DFT results

We ran r2SCAN on Ca<sub>3</sub>Pd (space group Pnma) and found that its shear modulus is 14 GPa and its Young's modulus is 36 GPa. When In5Sn24Sb5 (space group F-43m) is calculated with r2SCAN, the shear modulus is 19 GPa and the Young's modulus is 48 GPa. When Lu<sub>2</sub>TeS<sub>2</sub> (space group Immm) is calculated with r2SCAN+rVV10, the shear modulus is 30 GPa and the Young's modulus is 77 GPa. We ran r2SCAN+rVV10 on SrPdH6 (space group F-43m) and found that its shear modulus is 9 GPa and its Young's modulus is 24 GPa. When Hf3 Nd3 O14 Pb1 Sb1 (space group P3121) is calculated with r2SCAN, the shear modulus is 91 GPa and the Young's modulus is 233 GPa. We ran r2SCAN on Be<sub>2</sub>Ge<sub>5</sub>N<sub>8</sub> (space group C2/m) and found that its shear modulus is 115 GPa and its Young's modulus is 282 GPa. When herzenbergite (SnS) is calculated with r2SCAN, the shear modulus is 18 GPa and the Young's modulus is 44 GPa. Experiment gives SnS (Pnma) a shear modulus of 23.1 GPa (at room temperature, from the speeds of sound, on a sintered polycrystal) and a Young's modulus of 39.6 GPa (ultrasonic pulse echo). When Ta<sub>2</sub>Zn<sub>3</sub>Al<sub>14</sub>Ge (space group I4/mmm) is calculated with r2SCAN, the shear modulus is 50 GPa and the Young's modulus is 130 GPa. We ran r2SCAN+rVV10 on Na5Ca2N (space group R-3m) and found that its shear modulus is 7 GPa and its Young's modulus is 19 GPa. We ran r2SCAN on MnNiAs (space group P4/nmm) and found that its shear modulus is 43 GPa and its Young's modulus is 113 GPa. We ran r2SCAN on RbBaSb (space group F-43m) and found that its shear modulus is 4 GPa and its Young's modulus is 12 GPa. When NiCuAl<sub>2</sub> (space group P4/mmm) is calculated with PBEsol, the shear modulus is 73 GPa and the Young's modulus is 189 GPa. We ran r2SCAN on PbBi<sub>6</sub>O<sub>12</sub> (space group P-1) and found that its shear modulus is 28 GPa and its Young's modulus is 74 GPa. When Sc<sub>2</sub>CF<sub>2</sub> (space group P-3m1) is calculated with r2SCAN, the shear modulus is 56 GPa and the Young's modulus is 133 GPa. When IrPS (space group P2<sub>1</sub>3) is calculated with r2SCAN+rVV10, the shear modulus is 141 GPa and the Young's modulus is 346 GPa. When Hf<sub>7</sub>TiO<sub>16</sub> (space group F-43m) is calculated with PBEsol, the shear modulus is 59 GPa and the Young's modulus is 162 GPa.